Calculations on the (10-10) surface of wurtzite AlN (space group P63mc) (13.5 Å film) with PBEsol yield an E_vac − E_VBM of 5.72 eV. As measured, AlN (P63mc) has an ionisation energy of 9.5 eV (air-exposed epitaxial film, unchanged after sputter and anneal, synchrotron ARUPS). With PBE, we obtain for a (1 0 0)-oriented ordered SrZr0.5Ti0.5O3 surface (space group I4/m) (5.6 Å thick film) an E_vac − E_VBM of 5.36 eV. With LDA, we obtain for a sheet of WSSe (space group Cm) (2 layers) (remark: doubtful) an E_vac − E_VBM of 5.33 eV. Calculations on a sheet of InGaSeTe (space group P3m1) (2 layers) with PBE+D3(BJ) yield an E_vac − E_VBM of 5.01 eV. With HSE06@PBE, we obtain for a (11-20)-oriented ordered Ge0.5Sn0.5S0.5Se0.5 surface (space group R3m) (6.0 Å thick film) an E_vac − E_VBM of 4.67 eV. With PBE, we obtain for a (0 1 0)-oriented ordered In0.5Ga0.25Al0.25Sb surface (space group Cm) (9.1 Å thick film) an E_vac − E_VBM of 4.64 eV. Calculations on a film, in (11-20) orientation, of LiGaS2 (roughly 8 angstroms thick, using the ordered phase's crystallographic axes, outermost sulfur atoms replaced by oxygen) with PBE+D3(BJ) yield an E_vac − E_VBM of 5.76 eV. Calculations on a (1 1 0)-oriented rutile TiO2 surface (9.9 Å thick film) with RPBE yield an E_vac − E_VBM of 7.03 eV. As measured, the (110) surface of TiO2 (P42/mnm) has an ionisation energy of 7.67 eV (single crystal, (110) face, UPS work function plus XPS valence-band edge). With PBE, we obtain for a (10-10)-oriented NaBaP surface (space group P-62m) (6.8 Å thick film) an E_vac − E_VBM of 2.60 eV. Calculations on a (11-20)-oriented O3-NaScO2 surface (9.4 Å thick film) with RPBE yield an E_vac − E_VBM of 4.09 eV. Calculations on a 2D form of ordered WSe1.5Te0.5 (space group C2/m) (number of layers: 1) with HSE06@PBE (remark: doubtful) yield an E_vac − E_VBM of 4.94 eV. With r²SCAN, we obtain for a film, in (110) orientation, of CdTe (ca. 9 Å thick, outermost tellurium exchanged for selenium) an E_vac − E_VBM of 5.73 eV. Calculations on the (001) surface of MgHf2O5 (space group Cmcm) (15.7 Å film) with PBEsol yield an E_vac − E_VBM of 5.47 eV. Calculations on a (0 0 1)-oriented columbite-type SnO2 surface (5.3 Å thick film) with PBEsol yield an E_vac − E_VBM of 7.40 eV. When SnO2 (P42/mnm) is measured, the ionisation energy is 8.6 eV. With PBE, we obtain for a (1 0 0)-oriented KAlF4 surface (space group I-4m2) (18.3 Å thick film) an E_vac − E_VBM of 8.88 eV. With vdW-DF-cx, we obtain for a (11-20) film of Ta2AsP (about 10 Å thick, with Bi for the outermost As) an E_vac − E_VBM of 4.13 eV. Calculations on a film, in (11-20) orientation, of SrCd2Sb2 (ca. 9 Å thick, outermost antimony exchanged for phosphorus) with r²SCAN yield an E_vac − E_VBM of 3.77 eV. Calculations on a (1 0 0)-oriented costibite CoSbS surface (space group Pmn21) (3.6 Å thick film) with r²SCAN yield an E_vac − E_VBM of 4.94 eV. With WC, we obtain for a (11-20)-oriented ferroelectric LiNbO3 surface (space group R3c) (10.3 Å thick film) an E_vac − E_VBM of 6.87 eV. With HSE06@PBE, we obtain for a (0 1 0)-oriented beta-Ga2Se3 surface (space group Cc) (11.7 Å thick film) an E_vac − E_VBM of 5.92 eV. With PBE+D4, we obtain for the (110) surface of ZnO (space group F-43m) (8.2 Å film) an E_vac − E_VBM of 5.99 eV. As measured, ZnO (P63mc) has an ionisation energy of 7.3 eV (n-type, photoelectric emission). With HSE06, we obtain for the (10-10) surface of 2H-SiC (space group P63mc) (13.3 Å film, hydrogen-capped) an E_vac − E_VBM of 5.54 eV. Calculations on a (1 0 0)-oriented theta-Al2O3 surface (space group C2/m) (17.4 Å thick film) with HSE06@PBE yield an E_vac − E_VBM of 8.21 eV. With PBEsol+D3, we obtain for a (11-20)-oriented w-InN surface (5.4 Å thick film) an E_vac − E_VBM of 5.13 eV.